Simulation summary

SevenNet-l3i5 (machine-learned potential) gives NiCu5Sn2 (Pmm2) a ΔE_f of -0.04 eV per atom.
WC predicts that InGa3AsSb3 (P3m1, No. 156) (in the InGa3PSb3 lattice) has a N(E) within ~0.2 eV of E_F of 0.064 states/eV per atom.
SevenNet-0 (machine-learned potential) predicts that Hf6AlGaN2 (Amm2) has a lowest zone-center optical phonon frequency (negative if imaginary) of 53.38 1/cm.
SevenNet-l3i5 (machine-learned potential) predicts that half-Heusler TiNiGe (F-43m) has a polycrystalline longitudinal sound velocity of 6.011 km s⁻¹, a polycrystalline shear wave velocity of 2.823 km s⁻¹ and an elastic Debye temperature θ_D of 385.0 K.
r2SCAN-L predicts that Cs2MgSnS4 (I-42m, No. 121) has a theoretical min. direct gap of 2.647 eV.
LDA predicts that SrPbSn2O6 (I-42m, No. 121) ((100) plane strained biaxially by +1.5%) has a hole effective mass (harmonic mean over directions) of 1.317 m_e.
mBEEF predicts that Rb4OsO4 (C2/m) (remark: doubtful) has a hole effective mass (harmonic mean over directions) of 6.448 m_e.
PBE0 predicts that BiSbSe4 (P-1, No. 2) has a theoretical band-gap energy of 1.82 eV.
mBEEF gives TlInCl6 (C2, No. 5) (remark: doubtful) a hole effective mass (harmonic mean over directions) of 2.580 m_e.
GGA-PBEsol predicts that BaAlCuS3 (Cmcm) has a ΔE_f of -1.22 eV per atom.
PET-OMat-S (machine-learned potential) predicts that Sc4CPb2 (I4/mmm, No. 139) has a bulk elastic modulus of 74 GPa.
r²SCAN predicts that Zr2Sn (I4/mcm, No. 140) has a lattice constant a of 6.941 Å, a unit-cell edge length c of 5.710 Å, a calculated density of 7.272 g/cm3, an average distance from each atom to its closest neighbor of 2.910 Å and a shortest Sn–X distance (X any atom) of 2.855 Å.
HSE gives Ti2MnNi2CoAl2 (P-4m2, No. 115) (in the Ti2MnRh2CoAl2 lattice) a N(E) within ~0.2 eV of E_F of 0.371 states/eV per atom.
r²SCAN predicts that ScNi4Zn (F-43m) (+0.75% biaxial strain in the (001) plane) has a theoretical band-gap energy of 0.00 eV.
GGA-PBEsol predicts that Gd2TaNbO8 (P2, No. 3) has a highest spin moment of any atom of 6.784 μ_B and a median optical transition energy of 7.928 eV.
r2SCAN+rVV10 predicts that Pt4S6SeTe (P3m1, No. 156) has a N(E) within ~0.4 eV of E_F of 0.171 states/eV per atom.
SevenNet-0 (machine-learned potential) predicts that BaMgIn3 (I-4m2, No. 119) (uniaxial [100] strain of -1.5%) has a volume per atom of 30.5 A^3/atom.
LDA predicts that Y5SiSe4 (I4/m, No. 87) has a N(E) within ~0.2 eV of E_F of 0.409 states/eV per atom.
GGA-PBEsol gives Mg2Cd3ZnS6 (P2/m) (-3% uniaxial strain along [001], other dimensions held) (remark: doubtful: the gap is so narrow that the bands may be crossed or inverted) a theoretical min. direct gap of 0.801 eV.
HSE predicts that Cd2Zn2Se3Te (C2, No. 5) ((001) plane strained biaxially by +0.5%) has a theoretical min. direct gap of 1.678 eV, a hole effective mass (harmonic mean over directions) of 0.271 m_e, a strain-induced change in total energy of 0.209 meV/atom and a mean in-plane stress σ_∥ (positive = tensile) of 0.368 GPa.
PET-OMat-S (machine-learned potential) gives CdZr3C2 (P6_3/mmc, No. 194) (remark: without LO-TO splitting) a highest phonon wavenumber at q = 0 (without LO–TO splitting) of 570 1/cm.
When V3Sn (P63/mmc) is measured, the volume is 15.99 Å³/atom (diffraction). SG4 predicts that D019 V3Sn has a volume per atom of 15.1 A^3/atom.
GGA-PBEsol gives Pd5Co2Sn (I4/mmm, No. 139) a lowest zone-center optical phonon frequency (negative if imaginary) of 98.69 1/cm.
r2SCAN+D3(BJ) gives C9H5N (P-1, No. 2) ((001) plane strained biaxially by -1.5%) a hole effective mass (harmonic mean over directions) of 5.382 m_e, a strain-induced change in total energy of 0.271 meV/atom and a mean in-plane stress σ_∥ (positive = tensile) of -0.283 GPa.
PET-OMat-S (machine-learned potential) predicts that Ni3Ag3Sn2 (P4mm, No. 99) (remark: doubtful: it relaxed to a cell whose proportions differ from the given one's by over 8%) has a stiffness matrix element C44 of 28.28 GPa, a Voigt-Reuss-Hill Poisson ratio ν_VRH of 0.393, a polycrystalline longitudinal sound velocity of 3.666 km s⁻¹, a polycrystalline shear wave velocity of 1.542 km s⁻¹ and an elastic Debye temperature θ_D of 205.8 K.
HSE gives Hf2SnSe6 (C2/m, No. 12) (under +5.4% shear between [010] and [100]) a theoretical min. direct gap of 1.379 eV.
GGA-PBEsol predicts that NbMo7 (P4/mmm, No. 123) (under +2.4% shear between [100] and [001]) has a N(E) within ~0.2 eV of E_F of 0.545 states/eV per atom, a strain-induced change in total energy of 2.882 meV/atom and a shear stress τ of 2.468 GPa.
GGA-PBEsol predicts that ThCuPO (P4/nmm, No. 129) ((110) plane strained biaxially by -2%) has a reflectance (589 nm) of 42.85 %, a real part of the complex refractive index at 589 nm of 4.341, an extinction coefficient at 589 nm of 1.363, a real part of the complex refractive index at 193 nm of 2.640 and an extinction coefficient at 193 nm of 2.087.
GGA-PBEsol gives Mg3Sn2Se2Te3 (C2/m) a theoretical min. direct gap of 0.848 eV.
rVV10 predicts that Mn2GeCl6 (C2/m, No. 12) (two-up, two-down spin sequence) has an average distance from each atom to its closest neighbor of 2.566 Å.
r²SCAN gives WFe2Ni (P4/mmm) a bulk elastic modulus of 233 GPa.
HSE predicts that RuAuP (F-43m, No. 216) (remark: doubtful: it includes the strain energy of another functional's geometry) has a ΔE_f of 0.03 eV per atom.